DFT results

Crystal; Space group; System; Method; Remark; Result; experiment
Ca2LaNbO6; R-3; -; B3LYP+SOC; -; theoretical band gap 5.3 eV; -
YInCO; R-3m; -; LDA; -; hole effective mass (harmonic mean over directions) 0.271 m_e; -
BaLa2Pt; R3m; -; BEEF-vdW; -; ΔH_f -0.5 eV per atom; -
BiAlSe3; R3m; -; AFQMC; -; cohesion energy 3.459 eV per atom; -
CsLaSeTe; R3m; -; HSE06; -; ΔH_f -1.9 eV per atom; -
V2W; I4/mmm; using the Ta2W cell parameters; WC; -; "N(E) within ~0.2 eV of E_F 1.525 states/eV per atom; average Fermi velocity 2.968 10⁵ m/s"; -
Sc2NbVO7; Cm; -; SOGGA; -; magnetic moment 0.2 μB per atom; -
NbWSSe3; P3m1; at 8 GPa; r²SCAN+D3(BJ); -; relative volume change -10.66 %; -
TaNb3Ti2C3; P3m1; -; PET-MAD-S 1.6 (machine-learned potential); -; V/N 14 A^3/atom; -
CaZn; Pm-3m; -; HSE06; -; V/N 26 A^3/atom; -
RbLiSnCl6; P312; +0.8% biaxial strain in the (0001) plane; PBEsol; without LO-TO splitting; highest phonon wavenumber at q = 0 (without LO–TO splitting) 313 cm^-1; -
MgZn2In2O6; R3m; -; r²SCAN+D3(BJ); doubtful: it includes the strain energy of another functional's geometry; ΔH_f -1.9 eV per atom; -
Co5Al4Pb; P4/mmm; -; r2SCAN; -; ΔH_f -0.2 eV per atom; -
InAlPSb; Pmc21; -; PBEsol; -; V/N 27 A^3/atom; -
AgAlGeS4; I-4; -; r²SCAN+D3(BJ); -; hole effective mass (harmonic mean over directions) 1.236 m_e; -
CuBiS2; Pnma; at p = 1.5 GPa; r2SCAN; -; "a-axis lattice constant 6.167 Å; cell length b 3.884 Å; c 14.33 Å; density 6.514 g/cc; avg. NN distance r_NN 2.355 Å; min. S–1NN distance 2.269 Å"; "CuBiS2 (Pnma): a = 6.141, b = 3.919, c = 14.524 Å (powder X-ray diffraction with Si standard, on the paper's own axes); CuBiS2 (emplectite, Pnma) at ambient pressure: density = 6.38 g/cm³ (298 K)"
ScIn5N6; P-4m2; -; TASK; -; hole effective mass (harmonic mean over directions) 0.575 m_e; -
Zr5TiSn2; I4/mmm; under +4.5% shear between [001] and [110]; r2SCAN; -; lowest zone-center optical phonon frequency (negative if imaginary) 35.12 cm^-1; -
TaCu2Al; Cmmm; -; HSEsol+SOC; -; V/N 14 A^3/atom; -
Ca2HfSe4; I4/mmm; -; r²SCAN+SOC; -; ΔH_f -1.7 eV per atom; -
KHI2; I4/mcm; -; PBEsol; -; V/N 34 A^3/atom; -
CaLiSn; I4/mmm; -; PBEsol; -; ΔH_f -0.5 eV per atom; -
V3W2; Fmmm; -; optB88-vdW; -; N(E) within ~0.4 eV of E_F 1.072 states/eV per atom; -
CaSnP2O8; C2/m; -; r2SCAN; -; ΔH_f -2.6 eV per atom; -